Crystal, Symmetry, System, Theory, Computed width of the largest electronic gap close to EF [eV], Computed electronic gap between occupied and empty levels [eV], lab value
Ga2AlN3, No. 8, "neutral Ga vacancy (site 4 of 4), 24-atom supercell", DFT (PBEsol), 1.565, 0.000, "Ga2AlN3 (alloy, P63mc): band gap 4.09 eV (film, photoluminescence peak)"